Simulation summary

ordered Mg0.4Zn0.6O (space group R3m, rhombohedral)
functional: DFT-PBE
electron effective mass: 0.23 m_e

LaScInBiO6 (space group Pm)
functional: DFT-PBEsol
mean distance from the In site to its 5 nearest neighbours: 2.123 Å

Al3PAs2 (space group Imm2, orthorhombic), using the Ga3PAs2 cell parameters
functional: TPSS
hole mass (harmonic mean over directions): 0.330 m_e

hcp Rh
functional: DFT-PBE
volume: 14.2 Å³/atom
experimental value: Rh (Fm-3m): volume = 13.75 Å³/atom (diffraction)

ordered Cd0.5Zn0.5Se (space group P3m1, trigonal)
functional: DFT-PBEsol
energy relative to the P-4m2 structure: 14.11 meV/atom

NbTi3O8 (space group C2/m, monoclinic), +2.4% uniaxial deformation along [100]
functional: revPBE
calculated band gap: 0.00 eV

AgCu7O4 (space group P2/m, monoclinic), biaxial ε∥ = +0.75%, (010) plane
functional: DFT-PBEsol
energy relative to the unstrained cell: 0.305 meV/atom
mean in-plane stress, positive in tension: 0.530 GPa

Cr3FeAs4 (space group P2/m, monoclinic)
functional: DFT (r2SCAN)
density of states within about 0.2 eV of the Fermi level: 0.439 states/eV per atom
spin polarisation near the Fermi level: 27.75 %
largest spin moment on one atom: 2.694 μB

GaAlAsSb (space group R3m), -0.8% biaxial strain in the (0001) plane
functional: DFT-PBE
strain normal to the (0001) plane: 0.370 %

ordered HgSe0.25Te0.75 (space group R3m, rhombohedral)
functional: DFT-PBE
remark: doubtful
shear modulus (Hill average): 11.83 GPa
Young's modulus (Hill average): 31.94 GPa
elastic constant C11: 54.61 GPa
elastic constant C12: 29.02 GPa
elastic constant C13: 22.75 GPa
elastic constant C33: 61.99 GPa

Al2InN3 (space group P-3m1, trigonal), biaxial ε∥ = -2%, (0001) plane
functional: DFT-PBE
energy relative to the unstrained cell: 14.34 meV/atom
mean in-plane stress, positive in tension: -11.77 GPa

Mg2ZnO3 (space group P-3m1, trigonal), biaxial ε∥ = +0.75%, (0001) plane
functional: HSE06@PBE
calculated smallest direct gap: 5.023 eV

KAgVF6 (space group F-43m, cubic)
functional: DFT-PBE
largest spin moment on one atom: 1.057 μB

ordered Sn0.5GeSi1.5N4 (space group Pm, monoclinic), +2% uniaxial deformation along [001]
functional: DFT-PBE
volume: 12.3 Å³/atom

HfNb2VO8 (space group Cmmm)
functional: SevenNet-l3i5 (machine-learned potential)
lowest optical phonon at the zone centre (negative if imaginary): -80.28 cm⁻¹

Co6ZnGeC2 (space group P4/mmm), -0.8% biaxial strain in the (001) plane
functional: DFT (LDA)
volume: 9.6 Å³/atom

InAlGe (space group P63/mmc)
functional: r2SCAN+D3(BJ)
remark: doubtful: it relaxed to a cell whose proportions differ from the given one's by over 8%
density of states within about 0.2 eV of the Fermi level: 0.349 states/eV per atom

SrHfS3 (space group P4mm)
functional: GW (G0W0 from PBE)
calculated smallest direct gap: 2.106 eV

CdSc2Se4, two-dimensional structure, using the MgSc2Se4 cell parameters
functional: DFT-PBEsol
mean distance to the nearest neighbour: 2.543 Å
height between the outermost atoms: 9.972 Å
mean distance from the Cd site to its 6 nearest neighbours: 2.784 Å

chalcopyrite CdGeP2, +1.5% uniaxial deformation along [100]
functional: HSE06@PBE
calculated smallest direct gap: 1.499 eV
experimental value: unstrained CdGeP2 (chalcopyrite, I-42d): band gap = 1.72 eV (298 K, direct)

SnSi2 (space group P3m1)
functional: GFN1-xTB (tight binding)
volume: 25.4 Å³/atom

GeS2, two-dimensional structure
functional: revPBE+D3(BJ)
ionization potential: 5.31 eV

GeSi13 (space group R3m, rhombohedral), -3% uniaxial deformation along [1-100]
functional: DFT-PBE
mean transverse strain: 0.633 %

Ag3CuIn8 (space group C222, orthorhombic), -0.8% uniaxial deformation along [100]
functional: PBE+D3(BJ)
density of states within about 0.4 eV of the Fermi level: 0.373 states/eV per atom